Simulation summary

## ZrTi3N4 (Cmmm), spin-orbit: if heavy
r2SCAN with the coupling to phonons results
Sommerfeld constant from r2SCAN with any spin-orbit coupling correction included: 14.01 mJ/(mol K²)

## BaSrPH (P21/c), (11-1) surface
r2SCAN+rVV10 results
γ_surf: 0.7 J/m²

## ZnAl2SnN4 (I-4, no. 82)
DD-r2SCANH with spin-orbit coupling results
difference between the lowest direct and fundamental band gaps (E_dir − E_g) in DD-r2SCANH: 0.00 eV

## Cs4CdIn2Si20 (P42/mmc, no. 131)
DFT-HSE06 results
net magnetic moment μ: 0.0 Bohr magnetons per atom

## BaLa4Si3O13 (P-3, no. 147)
DFT-HSE06 results
theoretical bandgap: 6.5 eV

## RbNdTe2 (R-3m, no. 166)
DFT-HSE06 results
remark: 4f levels left out
theoretical bandgap: 1.9 eV

## HgGa2Si2Se2 (R-3m)
r2SCAN+rVV10 results
ΔH_f: -0.3 eV per atom

## Na4PoO5 (P-1, no. 2)
G0W0 from r2SCAN results
one-shot GW lifetime of electrons 15 eV above the bottom of the conduction band: 2.51 fs

## Hg3GeTe5 (C2221, no. 20)
DFT-HSE06 results
theoretical direct gap E_g^dir: 0.89 eV

## MgGa2GeSb4 (I-42m)
DFT-HSE06 results
theoretical bandgap: 0.8 eV

## CsPt9AgSiSb2 (Amm2)
DFT-r2SCAN results
net magnetic moment μ: 0.0 Bohr magnetons per atom

## BC2As (I-42d, no. 122)
DFT-r2SCAN results
net magnetic moment μ: 0.0 Bohr magnetons per atom

## YAgO2 (R-3m, no. 166)
DFT-r2SCAN results
orientationally averaged coefficient of linear thermal expansion α_L at 300 K from fully quasiharmonic r²SCAN calculations: 3.6 10⁻⁶/K
percentage of the positive CTE contribution offset by negative-Grüneisen modes at 300 K (r2SCAN): 39 %

## FePt2SbO8 (Imm2, no. 44)
DFT-HSE06 results
remark: without scattering by spins
HSE06 lattice thermal conductivity in the a direction at 300 K from the phonon BTE: 27.87 W m⁻¹ K⁻¹
κ_lat along the b axis at 300 K from the phonon Boltzmann equation in HSE06: 33.40 W m⁻¹ K⁻¹
lattice thermal cond. κ_latt ∥ c (T = 300 K, HSE06, Boltzmann eq.): 44.05 W m⁻¹ K⁻¹
isotropic average of κ_l at 300 K in the absence of isotopic disorder (HSE06 Boltzmann transport calculation): 35.43 W m⁻¹ K⁻¹
largest principal value of the lattice thermal conductivity tensor at 300 K (HSE06, phonon BTE): 44.05 W m⁻¹ K⁻¹

## CsSr2LaNi8P8(001) (P4/nmm, no. 129), spin-unpolarized
DFT-PBEsol results
γ_surf: 0.3 J/m²

## LiGeNbO5 (P21/c, no. 14)
r2SCAN+rVV10 results
volumetric mass density: 4.18 g/cc
ΔE vs. competing phases: 39 meV/atom
atomisation energy per atom: 5.78 eV per atom

## Föppl-structure Li2O2
r2SCAN+rVV10 results
volume per atom: 8 Å³ per atom
expt.: volume 8.47 Å³/atom (diffraction)

## ZrNbV3Mo (R3m, no. 160)
DFT-r2SCAN results
volume per atom: 16 Å³ per atom

## Ag2Be7Te8 (P-4m2, no. 115), temperature: 300
Boltzmann equation in r2SCAN+rVV10 results
orientation-averaged phonon thermal conductivity at 300 K from r²SCAN Boltzmann transport calculations: 2.71 W m⁻¹ K⁻¹
mode-averaged phonon linewidth normalized by frequency at 300 K in r2SCAN with van der Waals corrections: 2.7 %
coherence fraction κ_C/(κ_P + κ_C) at 300 K from r2SCAN BTE calculations: 10.81 %

## CuBe2BS4 (Pmn21, no. 31)
DFT-HSE06 results
HSE06 lattice thermal conductivity in the a direction at 300 K from the phonon BTE: 17.03 W m⁻¹ K⁻¹
κ_lat along the b axis at 300 K from the phonon Boltzmann equation in HSE06: 16.12 W m⁻¹ K⁻¹
lattice thermal cond. κ_latt ∥ c (T = 300 K, HSE06, Boltzmann eq.): 19.24 W m⁻¹ K⁻¹
HSE06 BTE mean free path Λ_50 at 50% thermal conductivity accumulation at 300 K: 309.6 nm
isotropic average of κ_l at 300 K in the absence of isotopic disorder (HSE06 Boltzmann transport calculation): 17.71 W m⁻¹ K⁻¹
HSE06-BTE ratio of four-phonon to total scattering for heat-conducting modes at T = 300 K: 5.1 %

## scheelite ZrGeO4, wavelength: 193, thickness: 1200, diameter: 40, bias: 3, gap: HSE06, bands: semilocal
AMSET (on r2SCAN's bands) results
μ_e in the photodiode: 22.6 cm2/V·s
μ_p in the photodiode: 5.6 cm2/V·s

## Cu2ZnO4 (I41/amd)
phonons at Γ and the response to a field (r2SCAN+U) results
static dielectric constant used in AMSET: 10.8
ħω_po: 48 meV

## Ca2Bi2TiTa2O12 (Pc)
Meep, on r2SCAN with the gap of HSE06 results
efficiency η of a metalens zone (λ = 365 nm): 83 %

## ZnInSe2 (P3m1, no. 156)
DFT-r2SCAN results
theoretical bandgap: 1.3 eV